orthorhombic AgNO3: calculated and measured properties

Volume. Calculations give 12.72 Å³/atom with r²SCAN, 12.99 Å³/atom with HSE06+D3 and 12.02 Å³/atom with r2SCAN+rVV10. Measurements give 12.97 Å³/atom (diffraction).